First-principles data

With r²SCAN+rVV10, we obtain for bulk wz-AlN (cell fully optimized at zero pressure) (remark: not checked against measurements) an edge a of its 4-atom cell of 3.101 Å, an edge b of its 4-atom cell of 3.101 Å and an edge c of its 4-atom cell of 4.968 Å.
Calculations on the gas-phase reaction Cu(P(CH3)3)(acac) → Cu(P(CH3)3) + acac (acac: acetylacetonate) with a collision-limit estimate on r²SCAN-D4//PBE0-D3(BJ) with Lindemann falloff (remark: not checked against measurements) yield a log10 of an upper bound on the rate constant in s⁻¹ (300 °C, in 100 Pa of N2) of -18.9.
With GGA-PBEsol, we obtain for antipolar o-HfO₂ (Pbca) with 3.12% Mg cation substitution compensated by 1.56% vacancies on the O sublattice (stress-free, Hf₃₁MgO₆₃ SQS supercell, one configuration) (remark: not checked against measurements) a shortest edge of the pseudocubic cell of 4.989 Å, a middle edge of the pseudocubic cell of 5.057 Å and a longest edge of the pseudocubic cell of 5.211 Å.
With GGA-PBEsol, we obtain for O diffusion along the (11-22)[1-100] symmetric tilt grain boundary in hcp Ru (remark: the same calculation in r2SCAN missed its lab check) an activation energy including any defect formation (along [1-100]) of 1.17 eV, an activation energy including any defect formation (along [11-2-3]) of 0.80 eV, an activation energy in the easiest direction minus the bulk's of -0.24 eV and an activation energy in the easiest direction minus the bulk's, plus the segregation energy of -0.93 eV.
With harmonic transition-state theory on rev-vdW-DF2, we obtain for the reaction SiH2I* → SiH2* + I* on Si-terminated NiSi2(111) (remark: this method missed its lab check on barriers; no saddle, as the path falls straight to the products) a log10 of the forward rate constant in s⁻¹ (200 °C) of 8.0, a log10 of the forward rate constant in s⁻¹ (300 °C) of 8.7, a log10 of the forward rate constant in s⁻¹ (400 °C) of 9.2 and a log10 of the backward rate constant in s⁻¹ (300 °C, per site at unit coverages) of 7.5.
Calculations on Cuᵢ migration in N3 Nb4 (I4/mmm) with PBEsol on r²SCAN geometries (remark: not checked against measurements; a lower path may be missing) yield a migration barrier (within the (001) plane) of 3.89 eV, a upper bound on the migration barrier (in all three dimensions) of 5.47 eV and a solution energy at the highest saddle (against bulk Cu) of 6.63 eV.
With r²SCAN+rVV10, we obtain for α-cristobalite SiO₂(101) carrying 4.9 Q3 silanols per nm², with 2.5 OH per nm² exchanged for F (lateral cell area of 1.63 nm²) a mean Bader charge (added F bonded to 1 Si) of -0.86 e and a mean F-Si bond length (added F bonded to 1 Si) of 1.573 Å.
Calculations on Pd on Si's site in diamond cubic Si (Fd-3m) (charge -1, spin 1/2, about C1 symmetry, nucleus: Si with 4 Si at 2.35 to 2.36 Å, 5.97 Å from the atom with the most spin) with HSE06 (remark: not the lowest state that a search found; the ground state is unsure) yield a net spin on the atom (in its Voronoi cell) of 0.034 electrons, a net s spin on the atom (in its PAW sphere) of 0.004 electrons, a net p spin on the atom (in its PAW sphere) of 0.013 electrons and a net d spin on the atom (in its PAW sphere) of 0.001 electrons.
Calculations on the gas-phase dissociative electron attachment e⁻ + SiF2(OSiH3) → SiF(OSiH3) + F⁻ with CCSD(T)//ωB97X-D3(BJ) (remark: not checked against measurements) yield a thermochemical threshold energy at 0 K of 1.22 eV.
Calculations on polar orthorhombic (Pca21) Hf0.5Zr0.5O2 with In on 12.5% of the cation sites and Ta on 12.5% of the cation sites (stress-free, one quasi-random Hf12Zr12In4Ta4O64 cell, lowest unconstrained path found for polarization reversal in 32 formula units) with HSE06 on r²SCAN+rVV10 geometries yield a computed band gap (at the transition state) of 5.33 eV.
Calculations on dimagnesium plumbide (Pnma) (relaxed using the r2SCAN functional, b the shortest axis and c the longest) with HSE06 yield a product ρλ of resistivity and mean free path (constant mean free path, along a) of 27.7 ×10⁻¹⁶ Ω m², a product ρλ of resistivity and mean free path (constant mean free path, along b) of 23.9 ×10⁻¹⁶ Ω m², a product ρλ of resistivity and mean free path (constant mean free path, along c) of 35.2 ×10⁻¹⁶ Ω m² and a product ρλ of resistivity and mean free path (constant mean free path, from the conductivity's mean over directions) of 28.2 ×10⁻¹⁶ Ω m².
Calculations on brittle cleavage along a (0001) sheet of Zr solutes occupying Co lattice sites in cobalt metal (P6₃/mmc) (Γ_Zr = 4.78 nm⁻² (1 per 4 primitive 2D cells), cell charge q = 0, cleaved between atomic planes spaced by 1.98 Å) with GGA-PBEsol yield a traction (at a rigid opening of 0.25 Å) of 24.8 GPa, a traction (at a rigid opening of 0.45 Å) of 31.5 GPa, a traction (at a rigid opening of 0.58 Å) of 32.4 GPa, a traction (at a rigid opening of 0.65 Å) of 32.1 GPa, a traction (at a rigid opening of 0.9 Å) of 28.2 GPa and a traction (at a rigid opening of 1.4 Å) of 17.8 GPa.
With ωB97X-D3(BJ), we obtain for gaseous Ni(PF3)3 a dipole moment of 0.12 D.
With r²SCAN+rVV10, we obtain for an M-phase (P21/c) HfO₂ (100) film with 6 layers of metal ions and vacuum on both sides (2 NH₃(ads) per side per cell, cell area 27 Å²) (remark: not checked against measurements) a mean bond length in cation layer 1 (counted from the surface, mean of both faces) of 2.143 Å, a mean bond length in cation layer 2 (counted from the surface, mean of both faces) of 2.123 Å and a mean bond length in cation layer 3 (counted from the surface, mean of both faces) of 2.126 Å.
Calculations on SiHBr₃ on the Si-terminated C49-TiSi₂(021) surface (a < c < b) with detailed balance with unit sticking on optB88-vdW//rev-vdW-DF2 (remark: the same calculation in rev-vdW-DF2 missed its lab check on binding energies) yield a log10 of the desorption rate constant in s⁻¹ (200 °C) of 11.7, a log10 of the desorption rate constant in s⁻¹ (300 °C) of 12.5 and a log10 of the desorption rate constant in s⁻¹ (400 °C) of 13.0.
With GGA-PBEsol, we obtain for L12 Pt₃In (Pm3̄m) a lattice constant a of 3.993 Å. As measured, it has a = 3.988 Å (diffraction).
Calculations on Ba-doped tetragonal (P42/nmc) Hf₀.₅Zr₀.₅O₂ with Ba on 6.25% of cation sites and compensating vacancies on 3.12% of O sites (εxx = εyy = -2% referred to the polar phase's (001) plane, this phase's own lowest-energy orientation, one SQS realization, Hf₁₅Zr₁₅Ba₂O₆₂) with r²SCAN (remark: not checked against measurements; the tetragonal cell is distorted, and is tetragonal only on average) yield a shortest edge of the pseudocubic cell of 4.950 Å, a middle edge of the pseudocubic cell of 5.206 Å and a longest edge of the pseudocubic cell of 5.267 Å.
With RPBE//rev-vdW-DF2, we obtain for the surface reaction CCN_ads → C2_ads + N_ads on single-crystal Rh(111) an activation barrier from the adsorbed reactant of 2.53 eV.
Calculations on silicon adatom layer on the CoSi(100) surface exposing both cobalt and silicon (simulation cell of 1.17 nm² in the surface plane) with optB88-vdW//rev-vdW-DF2 (remark: not checked against measurements) yield a mean formation energy per adsorbate (0.9 per nm², against SiH4(g) and H2(g)) of -0.15 eV, a mean formation energy per adsorbate (2.6 per nm², against SiH4(g) and H2(g)) of -0.27 eV, a mean formation energy per adsorbate (12.8 per nm², against SiH4(g) and H2(g)) of -0.29 eV, a mean formation energy per adsorbate (13.7 per nm², against SiH4(g) and H2(g)) of -0.25 eV and a mean formation energy per adsorbate (15.4 per nm², against SiH4(g) and H2(g)) of -0.18 eV.
Calculations on a substrate-free Hf₀.₅Zr₀.₅O₂ film with a thickness of 6 cation layers, cut parallel to the (001) plane of the polar Pca21 crystal ([001] polar axis, Hf and Zr on alternating atomic planes, adsorption of 2 H₂O per face plus transfer of 1 H⁺ from the positive to the negative face in each 26 Å² cell) with r²SCAN on r²SCAN+rVV10 geometries (remark: not checked against measurements; rough, as the bare film leaves this phase) yield an energy change from the bare film (per cell, taking up H2O, negative if favorable) of -6.029 eV.
With HSE06 on r²SCAN geometries, we obtain for an O atom (bonded to 2 In and 1 Zn; 3.91 Å from the defect) at interstitial H (charge -1; as a hydroxyl; nearest metals Zn at 2.4 Å, Zn at 2.5 Å, In at 2.7 Å, In at 2.8 Å and Ga at 3.2 Å) in a-InGaZnO₄ cooled at a rate of 270 × 10¹² K/s (remark: such values missed their lab check; a learned potential made the glass; metals trap two of the electrons, and in HSE06 such forms are almost never as stable as charge +1) a quadrupole coupling C_Q of ¹⁷O of 4.08 MHz.
With HSE06-D3(BJ)//r²SCAN+rVV10, we obtain for the reaction Mo(CO)6 → MoC6O6(NH2)* (in which the surface's Si-N bond parts, with what it took from the surface in brackets) at a full inhibitor layer of acetylacetone (enol) (bound by Hacac + NH2* → C5H7O2* + NH3; 3.4 per nm²), less one molecule per cell, on a-Si₃N₄ with 4.3 NH₂/nm² and 4.3 NH/nm² (lateral cell area: 1.16 nm²) (remark: not checked against measurements; its edge-sharing tetrahedra may be unusually reactive; one patch of a glass that a learned potential made; the slab has a lower form) a reaction energy (from the separated reactants to the adsorbed products) of 0.23 eV.
Calculations on a W atom occupying a Si lattice site in β-carborundum (ground-state configuration in each charge state) with r²SCAN (remark: not checked against measurements) yield an isotropic principal value of the elastic dipole (positive if it expands the crystal) (charge +2, Fermi level at the valence band top) of 8.2 eV.
Calculations on the reaction H* + H* → H2(g) (recombinative desorption; both atoms leave one Ge atom) with both atoms from the first of two neighbouring top atoms that aren't dimerised (GeH-H and GeH-H) on H-covered Si(001)-2×1, with its top layer of Ge (2.36 nm² slab cell) with RPBE//r²SCAN+rVV10 (remark: r2SCAN+rVV10 missed its lab check on barriers) yield an activation barrier of 1.59 eV and a reverse barrier (from the adsorbed products) of 0.64 eV.